* Cu2HfBr6 (space group No. 12): rev-vdW-DF2 cell volume per atom 27.7 Å³/atom
* Ba12Ni7 (space group R-3m), (11-20) surface: DFT (r2SCAN) (remark: perhaps lowered by a distortion) γ_surf 0.27 J m-2
* hexagonal strontium nickelate: r2SCAN+U, harmonic minimum Γ-point optical phonon frequency using r2SCAN with a Hubbard U correction (imaginary modes negative) -46 cm^-1, highest Γ-point phonon frequency without LO-TO splitting (r2SCAN+U) 679 cm^-1, r2SCAN+U frequency of the lowest cell-doubling zone-boundary phonon (imaginary modes listed as negative) -68 cm^-1, lowest phonon frequency ω_min in r2SCAN+U (negative if imaginary, otherwise set to 0) -68 cm^-1, highest r2SCAN+U phonon frequency 690 cm^-1
* orthorhombic strontium plumbate (space group No. 62), element: O, temperature: 1200, vacancies: 2: PET-MAD corrected by r2SCAN, by classical dynamics (remark: an upper limit) log10 of the O tracer diffusion coefficient (or its upper bound) at 1200 K with 2% O vacancies, from MD with a DFT-corrected potential -6.23 cm²/s, logarithm of the oxygen ion conductivity (or its upper limit) at 1200 K with 2% vacancies on the oxygen sublattice -0.69 log₁₀ of S/cm
* NV⁻ in diamond at (−1, −1, 0)% strain, 2.4% ¹³C: r2SCAN hyperfine tensors in a cluster-correlation expansion (single nuclei) T_2,Ramsey 0.474 µs
* LaIrSi (space group No. 109): DFT (r2SCAN) cell volume per atom 21.8 Å³/atom; vs experiment: LaIrSi (P213): volume 21.47 Å³/atom (diffraction)
* ferric arsenate (FeAsO4) (space group No. 2): r2SCAN+U formation enthalpy -1.54 eV per atom; vs experiment: FeAsO4 (P21/c): formation enthalpy -899 kJ/mol, or -1.553 eV/atom (298.15 K, calorimetry)
* ordered MgPtGe0.5Si0.5 (space group No. 11): DFT (LDA) formation enthalpy -0.71 eV per atom
* 4H-silicon carbide, Sc-for-Si substitution: DFT (r2SCAN) full width at half-maximum (FWHM) of the defect-related PL band at 300 K 0.40 eV, Huang-Rhys factor of the defect 4.2
* Sr3YAlO6 (space group No. 167): the learned potential PET-MAD, at its own relaxed structure and not DFT's volume V after geometry optimisation with a machine-learned force field 13.91 Å³/atom, formation energy from a machine learning potential at its own optimized geometries -3.274 eV per atom, energy relative to competing phases from a machine-learning potential at its own optimized geometries 47 meV per atom
* Na3PO4 (space group P21): DFT (r2SCAN) ρ 2.70 g/cm³, formation energy with respect to competing phases 15 meV per atom, cohesive energy per atom 4.60 eV per atom; vs experiment: Na3PO4 (P-421c): cohesive energy 3550.7 kJ/mol (298 K)
* BaAu2I4 (space group I41/a): r2SCAN+rVV10 magnetic moment per atom 0.00 μB/atom